First-principles data

Q: What does r²SCAN give for MoPt₃Si₄ [#62]?
A: The resistivity times mean free path is 29.7 10⁻¹⁶ Ω m², the resistivity times mean free path, along the best axis is 22.9 10⁻¹⁶ Ω m², the resistivity times mean free path, along the worst axis is 59.0 10⁻¹⁶ Ω m² and the spin polarisation of the current, negative for the minority spin is 0.00 %.

Task: estimate the HSE06 result for SiO₂ [#8].
Answer: calculated least direct gap 7.45 eV
Experimentally, SiO2 (P42/mnm) has an optical gap of 8.75 eV (single crystal, 290 K, optical absorption threshold).

Task: estimate the r²SCAN+rVV10 result for NaHSO4·H2O [Cc].
Answer: volume 10 Å³ per atom
Measurements on NaHSO4·H2O (Cc) find a volume of 10.83 Å³/atom (diffraction).

Task: estimate the r²SCAN result for the (111) surface of LaAg₂Cd [#225].
Answer: surface energy 0.9 J/m²